First-principles data

In the lab, CoPt (P4/mmm) shows an ordered moment of 1.7 μB (for Co, on a powder). According to WC, L10 CoPt ((001) biaxial strain, ε = -1.5%) has a density of states within about 0.2 eV of the Fermi energy of 1.013 states/eV per atom, a ⟨v_F⟩ of 4.084 10⁵ m/s, a spin polarization P close to the Fermi level of -59.86 % and a largest local spin magnetic moment μ_spin of 1.791 Bohr magnetons.

At the PBEsol level, tetragonal Cd4MnS4Se [I-4] (spin polarization neglected) shows a volume of 23.5 A^3/atom.

At the PBEsol level, Ti2IrCo [R-3m] shows a density of states within about 0.4 eV of the Fermi energy of 0.802 states/eV per atom, an arithmetic mean of the Voigt and Reuss shear moduli of 54.59 GPa, a Young's modulus (Voigt–Reuss–Hill average) of 150.8 GPa, an elastic constant C11 of 311.1 GPa, an elastic constant C12 of 174.7 GPa and an elastic constant C13 of 152.8 GPa.

According to HSE06, Ti2NbCu12 [I4/m] (at 10 GPa) has a volume of 12.1 A^3/atom.

According to r2SCAN+D3(BJ), triclinic C10H7N3 [P-1] ((010) biaxial strain, ε = +2.4%) has a cell length a of 6.800 Å, a b of 6.765 Å, a unit-cell parameter c of 9.597 Å, a crystallographic density D_x of 1.355 g/cm³, a mean distance to the closest neighbouring atom of 1.149 Å and a minimum first-shell coordination distance d_min of H of 1.013 Å.

At the LDA level, orthorhombic Mg8SeTe7 [Pmm2] (+4.5% strain along [010], no Poisson relaxation) shows a harmonic average of the effective mass of holes over crystal directions of 0.378 m_e.

At the HSE06 level, monoclinic Sc4AsS4 [C2/m] (under uniaxial strain of +1.5% in the [100] direction) shows a density of states within about 0.2 eV of the Fermi energy of 0.220 states/eV per atom.

According to r2SCAN, monoclinic Pt2Pd5 [C2/m] (biaxially strained by +2% in the (001) plane, cell otherwise fixed) has a density of states within about 0.2 eV of the Fermi energy of 1.983 states/eV per atom, an energy relative to the unstrained structure of 15.91 meV per atom and an average in-plane normal stress (+ tensile, − compressive) of 7.925 GPa.

According to SevenNet-l3i5 (machine-learned potential), orthorhombic Ru2Pt3Ag3 [Pmm2] has a softest optical mode frequency at q = 0 (negative if unstable) of 55.51 cm-1.

According to HSE03, VRe8 [I4/mmm] has a volume of 14.5 A^3/atom.

At the r2SCAN+rVV10 level, tetragonal TiNi5Cu2 [I4/mmm] ((001) biaxial strain, ε = +1.6%) shows a volume of 11.1 A^3/atom.

According to MACE-MPA-0 (machine-learned potential), monoclinic V3Co2 [C2/c] has a softest optical mode frequency at q = 0 (negative if unstable) of 31.20 cm-1.

When Sc5Pb3 (P63/mcm) is measured, the volume is 23.90 Å³/atom (diffraction). At the PBEsol level, hexagonal Sc5Pb3 [P63/mcm] shows a volume of 23.6 A^3/atom.

According to PET-OMat-S (machine-learned potential), orthorhombic DyPd5Ge2 [Immm] has a softest optical mode frequency at q = 0 (negative if unstable) of 31.64 cm-1.

According to WC, MnHg3Se4 [P-43m] (spins alternating (111) planes) (remark: doubtful: it includes the strain energy of another functional's geometry) has an energy relative to the FM-initialized state of -11.18 meV per Mn atom.

According to r2SCAN+rVV10, monoclinic GeH3BCl5NSi [P21/m] has a volume of 19.5 A^3/atom.